Simulation summary

[vdW-DF-cx] marcasite FeTe2 (space group Pnnm), (001) surface, 5.8 Å film (remark: doubtful): computed band gap Eg = 0.0 eV [lab value: bulk FeTe2 (Pnnm): band gap 0.35 eV (electrical transport)]
[DFT-PBE] ordered Zr₀.₅Ti₀.₅O₂ (space group P2₁, #4): computed band gap Eg = 2.6 eV [lab value: Zr0.5Ti0.5O2 (alloy, Pbcn): band gap 3.65 eV (diffuse reflectance at room temperature)]
[DFT (LDA)] MnP-type palladium monosilicide(001) surface (space group Pnma, #62), 12.2 Å film: computed band gap Eg = 0.0 eV [lab value: bulk PdSi (B31, Pnma): band gap 0 eV (a metal, no gap)]
[DFT-HSE06] AlCl3 (space group C2/m), sheet, 3 layers: computed band gap Eg = 6.7 eV
[PBE0] WMo₂O₉ (space group Cmmm, #65): computed band gap Eg = 1.6 eV
[GLLB-SC] hexagonal cadmium telluride(11-20) surface, 7.0 Å film: computed band gap Eg = 3.0 eV [lab value: CdTe (P63mc): band gap 1.47 eV (film, UV-Vis absorption)]
[DFT-r2SCAN] Ti₃O₂(10-11) surface (space group R-3c, #167), 6.3 Å film: computed band gap Eg = 0.0 eV
[DFT-PBE] Al₂GaP₃(100) surface (space group I-4m2, #119), 5.8 Å film: computed band gap Eg = 0.5 eV
[DFT-HSE06] SnGe (space group F-43m), (110) surface, 8.7 Å film, hydrogen-capped: computed band gap Eg = 1.4 eV
[DFT-PBE] ZnCdMgTe₃(11-20) surface (space group P3m1, #156), 4.5 Å film: computed band gap Eg = 2.3 eV
[HSE06@PBE] alpha-gallium(III) oxide(10-11) surface, 8.3 Å film: computed band gap Eg = 3.7 eV [lab value: bulk Ga2O3 (α, corundum, R-3c): band gap 5.1 eV]
[RPBE+D3] SiSe2 (space group Ibam): computed band gap Eg = 1.6 eV [lab value: SiSe2 (phase not stated): band gap 2.4 eV]
[HSE06@PBE] strontium iodide(100) surface (space group Pnma, #62), 18.9 Å film: computed band gap Eg = 4.7 eV
[DFT-r2SCAN] SnVSe₄ (space group P2/m, #10): computed band gap Eg = 0.0 eV
[r²SCAN+rVV10] CoIrSi₂(001) surface (space group P2₁, #4), 9.2 Å film: computed band gap Eg = 0.0 eV
[HSE06@PBE] CdZnSSe (space group R3m), (11-20) surface, 6.1 Å film: computed band gap Eg = 2.7 eV [lab value: Cd0.5Zn0.5S0.5Se0.5 (wurtzite, P63mc): band gap 2.45 eV (film, 300 K, optical transmission)]
[PBEsol+D3(BJ)] Cs₃HF₂(001) surface (space group Immm, #71), 12.8 Å film: computed band gap Eg = 2.5 eV
[RPBE] ordered HgSe₀.₅Te₀.₅(11-20) surface (space group R3m, #160), 4.6 Å film: computed band gap Eg = 1.4 eV
[DFT-r2SCAN] AlGa₄As₂Sb₃ (space group P1, #1): computed band gap Eg = 0.7 eV
[DFT-PBE] ordered In₀.₅Ga₀.₅Sb(11-20) surface (space group P3m1, #156), 9.1 Å film: computed band gap Eg = 0.9 eV [lab value: bulk In0.5Ga0.5Sb (alloy, F-43m): band gap 0.43 eV]
[vdW-DF-cx] PdPtGeSi(010) surface (space group Pmc2₁, #26), 6.2 Å film: computed band gap Eg = 0.0 eV
[DFT (LDA)] AlTaO4 (space group P2/c): computed band gap Eg = 3.6 eV
[HSEsol] TiNbO4 (space group I-4m2), (100) surface, 3.9 Å film: computed band gap Eg = 0.0 eV
[HSEsol] NaAg3Li4S4 (space group P-43m): computed band gap Eg = 2.0 eV
[DFT-PBE] SnHfO₄ (space group Cmmm, #65): computed band gap Eg = 2.4 eV
[DFT-r2SCAN] hexagonal sodium antimonide(10-10) surface, 9.3 Å film: computed band gap Eg = 0.0 eV [lab value: bulk Na3Sb (α, P63/mmc): band gap 1.1 eV]
[HSE06@PBE] NaLi5Cl4Br2 (space group C2/m): computed band gap Eg = 6.5 eV
[DFT-r2SCAN] GaIn₂As₂Sb(010) surface (space group Imm2, #44), 12.9 Å film: computed band gap Eg = 0.8 eV
[GLLB-SC] orthorhombic germanium monosulfide (space group Pnma, #62), isolated sheet, 1 layer: computed band gap Eg = 2.7 eV [lab value: GeS (Pnma): band gap 1.6 eV (nanostructure, 60 layers, absorption edge)]
[PBE+D3(BJ)] AlAg, (11-20) surface slab, about 9 Å thick, with Sn for the outermost Al: computed band gap Eg = 0.0 eV
[DFT-PBE] MnCo(10-10) surface (space group R-3m, #166), 3.5 Å film (remark: doubtful): computed band gap Eg = 0.0 eV
[HSE06@PBE] aluminum nitride, (0001) surface slab, about 15 Å thick: computed band gap Eg = 4.4 eV